Simulation summary

Task: estimate the PET-OMat-S (machine-learned potential) result for MnRuNiAl (space group F-43m).
Answer: enthalpy of formation -0.37 eV atom⁻¹

Q: What does PBEsol give for Ti2Mo2N3 (space group I4/mmm)?
A: The DOS within ~0.2 eV of E_F is 0.385 states/eV per atom, the G_Hill is 181.2 GPa, the polycrystalline Young's modulus (Hill) is 454.2 GPa, the C11 is 666.5 GPa, the C12 is 101.6 GPa and the C13 is 138.7 GPa.

Task: estimate the PBEsol result for YNi3Zn2 (space group P6/mmm).
Answer: cell volume per atom 14.1 Å³/atom

Task: estimate the r²SCAN+rVV10 result for Y2AuGe (space group Amm2).
Answer: DOS within ~0.2 eV of E_F 0.358 states/eV per atom and average electron speed at the Fermi level 4.084 10⁵ m/s

Q: What does HSE06 give for Mg7Sn (space group Fm-3m) (remark: doubtful: the k-mesh, or the interpolation on it, may be too coarse)?
A: The DOS within ~0.2 eV of E_F is 0.304 states/eV per atom.

Task: estimate the r²SCAN result for BaIn2O4 (space group Fd-3m) (P = 1.5 GPa).
Answer: static ε_r 10.4

Task: estimate the HSE06 result for MgO2 (space group Cmcm).
Answer: calculated minimum direct band gap 4.944 eV
In the lab, MgO2 (Pa-3) shows an optical gap of 4.41 eV (nanostructure, UV-Vis absorption).

Task: estimate the r²SCAN result for Na2PbI4 (space group Cmmm) (+2.4% equibiaxial strain in (001)).
Answer: distance from Na to its farthest first-shell neighbor 3.336 Å and strain perpendicular to the (001) plane -1.204 %

Q: What does r²SCAN give for SrCa2As2 (space group P-3m1) (cell parameters taken from SrCa2P2)?
A: The nearest-neighbor distance averaged over all atoms is 2.931 Å and the average As-site bond length (7 nearest neighbors) is 3.051 Å.

Task: estimate the PET-OMat-S (machine-learned potential) result for ordered PbS0.4Se0.4Te0.2 (space group R3m) (remark: without LO-TO splitting).
Answer: maximum zone-center phonon frequency (no LO-TO splitting) 210 cm-1

Q: What does r²SCAN+D3(BJ) give for ordered LiGeAs0.25P0.75 (space group R3m) (remark: doubtful: it includes the strain energy of another functional's geometry)?
A: The ΔH_mix relative to LiGeP (R3m) and LiGeAs (R3m) is 3.056 meV/atom.

Task: estimate the r²SCAN result for Ni3S (space group Cmcm).
Answer: a 6.667 Å, lattice parameter b 4.940 Å, lattice parameter c 5.657 Å, theoretical density 7.421 g/cm³, nearest-neighbor distance averaged over all atoms 2.143 Å and shortest Ni–neighbor distance in the first coordination shell 2.128 Å

Task: estimate the r²SCAN result for W4C2SiGe (space group P-6m2) (on the lattice of Ta4C2SiGe).
Answer: DOS within ~0.2 eV of E_F 0.491 states/eV per atom

Task: estimate the HISS+SOC result for ZrGeO4 (space group Pmn21) (cell parameters taken from TiGeO4).
Answer: calculated VBM–CBM gap 5.47 eV

Task: estimate the PBEsol result for In2B2NSb3 (space group P3m1).
Answer: cell volume per atom 20.8 Å³/atom

Task: estimate the HSE06 result for WMo2Pt (space group P42/mmc).
Answer: DOS within ~0.2 eV of E_F 0.698 states/eV per atom